Simulation summary

| Formula | Symmetry | Case | Method | Remark | Result | experiment |
|---|---|---|---|---|---|---|
| GeMoO$_{5}$ | #31 | - | GGA-PBEsol | - | length of lattice vector a 3.710 Å; unit-cell parameter b 3.687 Å; c lattice constant 12.53 Å; ρ 4.818 g/cm³; mean nearest-neighbour distance 1.842 Å; shortest Ge–neighbor distance in the first coordination shell 1.842 Å | - |
| Fe$_{3}$CoPt$_{4}$ | #12 | +0.5% [001] uniaxial strain | GGA-PBE | - | length of lattice vector a 9.277 Å; unit-cell parameter b 5.431 Å; c lattice constant 4.662 Å; ρ 15.00 g/cm³; mean nearest-neighbour distance 2.676 Å; shortest Pt–neighbor distance in the first coordination shell 2.669 Å | - |
| IrMoO$_{4}$ | #65 | at a pressure of 15 GPa | GGA-PBE | not the ground state | length of lattice vector a 6.344 Å; unit-cell parameter b 6.404 Å; c lattice constant 3.131 Å; ρ 9.194 g/cm³; mean nearest-neighbour distance 1.950 Å; shortest O–neighbor distance in the first coordination shell 1.930 Å | - |
| ordered Sn$_{0.5}$Si$_{0.5}$O$_{2}$ | #47 | at a pressure of 20 GPa | r²SCAN | - | length of lattice vector a 2.904 Å; unit-cell parameter b 6.182 Å; c lattice constant 6.287 Å; ρ 6.203 g/cm³; mean nearest-neighbour distance 1.830 Å; shortest Si–neighbor distance in the first coordination shell 1.715 Å | - |
| Ta2VNbO10 | Amm2 | at 15 GPa | GGA-PBE | - | length of lattice vector a 6.727 Å; unit-cell parameter b 6.769 Å; c lattice constant 8.786 Å; ρ 5.526 g/cm³; mean nearest-neighbour distance 1.797 Å; shortest Ta–neighbor distance in the first coordination shell 1.833 Å | - |
| LiPdGa$_{2}$ | #225 | - | GGA-PBEsol | - | length of lattice vector a 6.084 Å; ρ 7.455 g/cm³; mean nearest-neighbour distance 2.635 Å | a = 6.055 Å (diffraction) |
| HgIn | #166 | (0001) plane strained biaxially by -1.5% | GGA-PBE | - | length of lattice vector a 3.627 Å; c lattice constant 14.21 Å; ρ 9.707 g/cm³; mean nearest-neighbour distance 3.161 Å; shortest In–neighbor distance in the first coordination shell 3.161 Å; largest In–ligand distance in the first coordination shell 3.161 Å | unstrained HgIn (R-3m): a = 3.572, c = 13.168 Å (diffraction) |
| Hf$_{2}$CN | #166 | (0001) plane strained biaxially by -1% | GGA-PBEsol | - | length of lattice vector a 3.187 Å; c lattice constant 15.86 Å; ρ 13.68 g/cm³; mean nearest-neighbour distance 2.260 Å; shortest C–neighbor distance in the first coordination shell 2.255 Å; largest C–ligand distance in the first coordination shell 2.255 Å | - |
| Li$_{2}$PbMgP$_{2}$O$_{8}$ | #147 | -0.8% [11-20] uniaxial strain | GGA-PBE | - | length of lattice vector a 5.057 Å; c lattice constant 7.079 Å; ρ 4.635 g/cm³; mean nearest-neighbour distance 1.744 Å; shortest Mg–neighbor distance in the first coordination shell 2.109 Å; largest Mg–ligand distance in the first coordination shell 2.127 Å | - |
| WSSe | Cm | - | PBE+D3(BJ) | - | length of lattice vector a 25.59 Å; unit-cell parameter b 3.217 Å; c lattice constant 5.568 Å; ρ 8.757 g/cm³; mean nearest-neighbour distance 2.450 Å; conventional unit cell angle β 102.6 degrees | - |
| Al$_{3}$BN$_{4}$ | #156 | at a pressure of 2 GPa | LDA | - | length of lattice vector a 2.954 Å; c lattice constant 9.554 Å; ρ 3.399 g/cm³; mean nearest-neighbour distance 1.740 Å; shortest B–neighbor distance in the first coordination shell 1.505 Å; largest B–ligand distance in the first coordination shell 1.505 Å | - |
| CeMg | #221 | - | GGA-PBEsol | - | length of lattice vector a 3.757 Å; ρ 5.147 g/cm³; mean nearest-neighbour distance 3.254 Å; shortest Mg–neighbor distance in the first coordination shell 3.254 Å; largest Mg–ligand distance in the first coordination shell 3.254 Å | a = 3.9 Å (CsCl type) |